First-principles data

LiTlZn<sub>2</sub>S<sub>4</sub> (I-42m, no. 121) | DFT-HSE06 | computed smallest valence-to-conduction band separation at the same k-point: 2.42 eV | computed energy gap including spin-orbit interaction: 2.40 eV
ScNiAs (F-43m, no. 216) | DFT-HSE06 | computed smallest valence-to-conduction band separation at the same k-point: 1.63 eV | density ρ: 6.12 g/cm^3 | decomposition energy ΔE<sub>d</sub> (compound minus competing phases): 12 meV atom⁻¹
SrSi<sub>4</sub>O<sub>9</sub> (Ama2, no. 40) | DFT-HSE06 | computed smallest valence-to-conduction band separation at the same k-point: 6.66 eV
Zn11SnTe8Se4 (P1) | DFT-HSE06 | computed smallest valence-to-conduction band separation at the same k-point: 2.15 eV
KCu<sub>2</sub>NbSe<sub>4</sub> (Ama2, no. 40) | DFT-HSE06 | computed smallest valence-to-conduction band separation at the same k-point: 2.25 eV | computed energy gap including spin-orbit interaction: 2.22 eV
BiFeO<sub>4</sub> (I4<sub>1</sub>md, no. 109) | r2SCAN+U | computed smallest valence-to-conduction band separation at the same k-point: 0.26 eV
Ga<sub>4</sub>As<sub>2</sub>O<sub>9</sub> (Cccm, no. 66) | DFT-HSE06 | computed smallest valence-to-conduction band separation at the same k-point: 4.01 eV | computed energy gap including spin-orbit interaction: 4.01 eV
ordered Hf<sub>1.5</sub>Zr<sub>1.5</sub>W<sub>2</sub>N<sub>3</sub>S<sub>4</sub>Br<sub>2</sub>F (R3, no. 146) | DFT-HSE06 | computed smallest valence-to-conduction band separation at the same k-point: 2.11 eV
LaMgBePN<sub>4</sub> (P1, no. 1) | DFT-HSE06 | computed smallest valence-to-conduction band separation at the same k-point: 3.79 eV | density ρ: 4.71 g/cm^3
Ba<sub>7</sub>Ca<sub>8</sub>Ni(O<sub>2</sub>)<sub>16</sub> (P1, no. 1) | PBE0 | computed smallest valence-to-conduction band separation at the same k-point: 4.09 eV | density ρ: 4.35 g/cm^3 | decomposition energy ΔE<sub>d</sub> (compound minus competing phases): 87 meV atom⁻¹
ordered Ba<sub>0.5</sub>Sr<sub>1.5</sub>TiO<sub>4</sub> (Amm2, no. 38) | DFT-HSE06 | computed smallest valence-to-conduction band separation at the same k-point: 3.52 eV | computed energy gap including spin-orbit interaction: 3.51 eV | density ρ: 5.31 g/cm^3 | decomposition energy ΔE<sub>d</sub> (compound minus competing phases): 22 meV atom⁻¹
NdRhO<sub>3</sub> (Cmcm, no. 63) | DFT-r2SCAN (remark: 4f levels left out) | computed smallest valence-to-conduction band separation at the same k-point: 1.04 eV | computed energy gap including spin-orbit interaction: 1.05 eV
La<sub>4</sub>Y<sub>2</sub>O<sub>9</sub> (C2/m, no. 12) | DFT-HSE06 | computed smallest valence-to-conduction band separation at the same k-point: 5.48 eV
MgSiTeO<sub>6</sub> (P312, no. 149) | DFT-HSE06 | computed smallest valence-to-conduction band separation at the same k-point: 5.33 eV | computed energy gap including spin-orbit interaction: 5.17 eV
RuAl<sub>2</sub> (I4/mmm, no. 139) | DFT-HSE06 | computed smallest valence-to-conduction band separation at the same k-point: 1.18 eV | computed energy gap including spin-orbit interaction: 0.46 eV [observed: RuAl2 (Fddd): band gap 0.3 eV (polycrystal, 95% dense, Arrhenius fit of resistivity above 500 K)]
Rb2Ge2SiO7 (Cc) | DFT-HSE06 | computed smallest valence-to-conduction band separation at the same k-point: 4.88 eV
TlBa<sub>2</sub>NbO<sub>6</sub> (Fm-3m, no. 225) | DFT-r2SCAN | computed smallest valence-to-conduction band separation at the same k-point: 2.93 eV
GeSi35C36 (P3m1) | DFT-HSE06 | computed smallest valence-to-conduction band separation at the same k-point: 3.15 eV
cubic ZrV<sub>2</sub>O<sub>7</sub> (Pa-3, no. 205) | DFT-HSE06 | computed smallest valence-to-conduction band separation at the same k-point: 4.18 eV | density ρ: 2.88 g/cm^3 | decomposition energy ΔE<sub>d</sub> (compound minus competing phases): -75 meV atom⁻¹ [observed: optical gap 2.05 eV (ceramic, 298 K, UV-vis absorption), density 3.0223 g/cm³ (cubic, ceramic, 300 K, XRD Rietveld refinement)]
spinel CdAl<sub>2</sub>S<sub>4</sub> | DFT-HSE06 | computed smallest valence-to-conduction band separation at the same k-point: 3.54 eV [observed: CdAl2S4 (tetragonal, I-4): band gap 4.2 eV (approximate)]
LiIn<sub>2</sub>S<sub>3</sub>Cl (P4<sub>3</sub>32, no. 212) | DFT-HSE06 | computed smallest valence-to-conduction band separation at the same k-point: 3.25 eV | computed energy gap including spin-orbit interaction: 3.15 eV
TiO2 (C2/m) | DFT-HSE06 | computed smallest valence-to-conduction band separation at the same k-point: 4.01 eV [observed: TiO2 (anatase, I41/amd): smallest direct gap 3.5 eV]
NaCuAl<sub>2</sub>S<sub>4</sub> (Pc, no. 7) | DFT-HSE06 | computed smallest valence-to-conduction band separation at the same k-point: 3.58 eV
Ca<sub>3</sub>CdO<sub>4</sub> (P2/c, no. 13) | DFT-r2SCAN | computed smallest valence-to-conduction band separation at the same k-point: 3.58 eV
Sm<sub>3</sub>AlO<sub>6</sub> (P2<sub>1</sub>/c, no. 14) | DFT-HSE06 (remark: 4f levels left out) | computed smallest valence-to-conduction band separation at the same k-point: 5.98 eV
YThAsO<sub>2</sub> (C2/m, no. 12) | DFT-HSE06 | computed smallest valence-to-conduction band separation at the same k-point: 1.59 eV
RbTaMoO<sub>6</sub> (Ima2, no. 46) | DFT-r2SCAN | computed smallest valence-to-conduction band separation at the same k-point: 3.21 eV | computed energy gap including spin-orbit interaction: 3.09 eV
Sm<sub>2</sub>Zr<sub>2</sub>O<sub>5</sub>SeS (C2/m, no. 12) | DFT-HSE06 (remark: 4f levels left out) | computed smallest valence-to-conduction band separation at the same k-point: 2.99 eV | computed energy gap including spin-orbit interaction: 2.87 eV
K2MgO2 (Ibam) | DFT-HSE06 | computed smallest valence-to-conduction band separation at the same k-point: 4.62 eV
ordered Li<sub>2</sub>Hg<sub>0.5</sub>Cd<sub>0.5</sub>SnS<sub>4</sub> (Pm, no. 6) | DFT-HSE06 | computed smallest valence-to-conduction band separation at the same k-point: 2.80 eV | computed energy gap including spin-orbit interaction: 2.78 eV
HgMoTe<sub>2</sub> (P6<sub>3</sub>/mmc, no. 194) | DFT-HSE06 | computed smallest valence-to-conduction band separation at the same k-point: 1.12 eV
ordered CuGa<sub>0.5</sub>Al<sub>0.5</sub>O<sub>2</sub> (Pc, no. 7) | DFT-HSE06 | computed smallest valence-to-conduction band separation at the same k-point: 1.47 eV | density ρ: 5.19 g/cm^3 | decomposition energy ΔE<sub>d</sub> (compound minus competing phases): 145 meV atom⁻¹